| Formula | Space group | Case | Method | Remark | Basal-plane ρe-ph at 300 K [uOhm cm] | ρph(300 K) along c [uOhm cm] | e-ph coupling constant | Electron mean free path at 300 K [nm] | measured |
|---|---|---|---|---|---|---|---|---|---|
| CaTiPd2 | P4/mmm | - | r2SCAN meta-GGA | - | 17.86 | 39.42 | 0.316 | 6.241 | - |
| SrScPt2Zn | I-4m2 | - | r2SCAN meta-GGA | - | 22.18 | 14.88 | 0.228 | 10.57 | - |
| NbCu | P4/mmm, #123 | on the lattice of NbPt | DFT (PBEsol) | - | 15.32 | 33.15 | 0.836 | 3.490 | - |
| Lu3Sb2S | P-3m1, #164 | - | r2SCAN meta-GGA | - | 32.67 | 67.87 | 0.355 | 7.264 | - |
| Cu3Se2 | R32 | on the lattice of Pd3Se2 | DFT (PBEsol) | doubtful | 204.8 | 223.7 | 1.319 | 1.010 | - |
| Y2Ir3Zn | R-3m | - | r2SCAN meta-GGA | - | 68.50 | 44.06 | 0.724 | 2.868 | - |
| Y3GeS2 | P-3m1, #164 | - | DFT (PBEsol) | - | 39.27 | 37.24 | 0.416 | 5.612 | - |
| SrAlSi | P4/nmm, #129 | on the lattice of CaAlSi | r2SCAN meta-GGA | - | 27.47 | 60.68 | 0.503 | 4.734 | - |
| BaMg2InGa | I4mm, #107 | - | r2SCAN meta-GGA | - | 21.77 | 13.64 | 0.328 | 10.16 | - |
| BaPt2Au4 | I4/mmm | - | r2SCAN meta-GGA | - | 22.72 | 63.80 | 0.358 | 8.639 | - |
| ordered Ti2.5Hf0.5Sb | P-4m2, #115 | - | DFT (PBEsol) | doubtful | 131.2 | 139.2 | 1.727 | 0.728 | - |
| LaPtGe2Si | I4mm, #107 | on the lattice of LaNiGe2Si | r2SCAN meta-GGA | - | 13.56 | 38.53 | 0.351 | 11.06 | - |
| CaLa2InN | P4/mmm, #123 | - | r2SCAN meta-GGA | doubtful | 91.22 | 84.71 | 0.230 | 7.683 | - |
| ZrNi4Ag | F-43m, #216 | -1.2% biaxial strain in the (001) plane | r2SCAN meta-GGA | - | 11.88 | 12.48 | 0.138 | 10.54 | - |
| TaCuGeSi | P4/nmm, #129 | - | r2SCAN meta-GGA | - | 44.66 | 98.56 | 0.250 | 8.341 | - |
| Sr2RhAl | R3m, #160 | - | r2SCAN meta-GGA | - | 16.43 | 36.69 | 0.275 | 10.62 | - |
| Y2ZnSb4 | P-4m2, #115 | - | r2SCAN meta-GGA | - | 18.45 | 106.9 | 0.395 | 8.790 | - |
| Pt5In | P-62m, #189 | - | DFT (PBEsol) | - | 20.13 | 28.12 | 0.448 | 5.620 | - |
| Ti4C3 | I4/mmm | - | DFT (PBEsol) | - | 31.49 | 26.45 | 0.292 | 8.320 | - |
| Sr2CdCu | R3m, #160 | - | r2SCAN meta-GGA | - | 17.22 | 17.45 | 0.280 | 10.54 | - |
| V2AlC | R-3m | on the lattice of Ti2AlC | DFT (PBEsol) | - | 51.18 | 39.91 | 0.499 | 2.919 | unstrained V2AlC (MAX phase): resistivity = 25 μΩ cm (300 K, residual resistivity ratio 7.1); unstrained V2AlC (P63/mmc): resistivity = 25 μΩ cm (300 K) |
| Sc3CuRh2Ga3 | P-62m, #189 | - | DFT (PBEsol) | - | 55.54 | 22.35 | 0.389 | 5.162 | - |
| Au3Pd | P6_3/mmc, #194 | - | DFT (PBEsol) | - | 2.847 | 3.371 | 0.122 | 35.45 | - |
| Zr3CN2 | P-3m1, #164 | on the lattice of Ti3CN2 | DFT (PBEsol) | - | 6.333 | 5.780 | 0.460 | 13.22 | - |